Calculated properties

## SrMnSi (P4/nmm)
HSE results
DOS near EF (about ±0.2 eV): 0.422 states/eV per atom
degree of spin polarisation around EF: -4.12 %
maximum atom-resolved spin moment: 3.510 Bohr magnetons

## SrZnO2 (strontium zincate) (P3_121), (10-10) surface plane, film 6.5 angstroms in thickness
HSE results
γ_surf: 0.95 J/m^2

## Cs3Au2Br (P4/mmm), (110) surface, 5.9 Å film
vdW-DF2 results
conduction band minimum below the vacuum level: 2.22 eV

## BaPt2Al2 (P4/nmm), (100) surface plane, film 11.1 angstroms in thickness
r²SCAN results
mean nearest-neighbour (NN) spacing: 2.657 Å
film thickness measured between the outermost atomic centers: 9.432 Å
shortest interatomic distance d_min: 2.450 Å

## TiFe2Al5 (I4/mmm), (100) surface plane, film 5.9 angstroms in thickness
HSE results
remark: doubtful: it includes the strain energy of another functional's geometry
γ_surf: 1.70 J/m^2

## GeO2 (germanium(IV) oxide) (C2/m), (001) surface plane, film 15.1 angstroms in thickness
r²SCAN results
γ_surf: 0.71 J/m^2

## HgVO3 (P-1), free-standing 2D crystal, 2 ML
N12-SX results
calculated Eg: 3.15 eV

## MgZrRhAl (F-43m), Hg(Al) center, 1 out of 8
MS1 results
remark: doubtful: it includes the strain energy of another functional's geometry
substitution energy: 0.94 eV

## alpha-PbO (P4/nmm)
DD-RSH-CAM results
calculated largest eigenvalue gap in the neighborhood of the Fermi level: 2.167 eV
calculated E_LUMO − E_HOMO: 2.167 eV
experiment: band gap = 1.9 eV (tetragonal alpha-PbO, optical measurement)

## ordered ZrS1.5Se0.5 (C2/m)
HSE03 results
calculated minimum direct band gap: 1.366 eV

## SrAuGa2Sn (Imm2), (010) surface plane, film 9.3 angstroms in thickness
mBEEF results
WF: 3.98 eV

## Al12Si (Im-3)
GGA-PBEsol results
remark: doubtful
DOS near EF (about ±0.4 eV): 0.443 states/eV per atom

## MgYSc4Se8 (R3m)
DFT-LDA results
DOS near EF (about ±0.4 eV): 0.521 states/eV per atom

## Fe2Co3Ni2 (R3m), (11-20) surface, 3.7 Å film
optPBE-vdW results
DOS near EF (about ±0.2 eV): 1.266 states/eV per atom
degree of spin polarisation around EF: -77.57 %
maximum atom-resolved spin moment: 2.924 Bohr magnetons

## TiNiSi-type YPdAl
GGA-PBEsol results
cell volume per atom: 19.3 Å³/atom

## Mg7In (C2/m), V(Mg)^{×} center (next to 2 In and 10 Mg), periodic cell with 32 atoms
HSE results
DOS near EF (about ±0.4 eV): 0.366 states/eV per atom

## Nb4W2Si3Ge (Amm2)
r²SCAN results
cell volume per atom: 15.5 Å³/atom

## Ca6MoWO12 (R-3)
DFT-LDA results
remark: doubtful: it includes the strain energy of another functional's geometry
E_form: -3.24 eV atom⁻¹

## In2Ga3AsSb4 (Imm2), In(Sb)^{×} center (site 3 of 4), vs. pure elements, 30 atoms/cell
rev-vdW-DF2 results
remark: doubtful: it includes the strain energy of another functional's geometry
energy of formation: 1.26 eV

## Sc4Co3Zn (P4/mmm), Al(Zn) center, 1 out of 4
r2SCAN+rVV10 results
DOS near EF (about ±0.4 eV): 0.492 states/eV per atom
degree of spin polarisation around EF: 15.96 %
maximum atom-resolved spin moment: 1.258 Bohr magnetons

## Mg3La4Ge (P4/mmm), (110) surface plane, film 11.1 angstroms in thickness
HSE results
calculated Eg: 0.00 eV

## HfWN (P3m1), (11-20) surface plane, film 7.8 angstroms in thickness
r2SCAN+D3(BJ) results
DOS near EF (about ±0.2 eV): 0.545 states/eV per atom

## Pd2CuAl3 (P4/mmm), (101) surface plane, film 8.6 angstroms in thickness
r²SCAN results
mean nearest-neighbour (NN) spacing: 2.539 Å
film thickness measured between the outermost atomic centers: 7.531 Å
shortest interatomic distance d_min: 2.502 Å

## In4AlP3As2 (Imm2)
HSE results
calculated largest eigenvalue gap in the neighborhood of the Fermi level: 1.339 eV
calculated E_LUMO − E_HOMO: 1.339 eV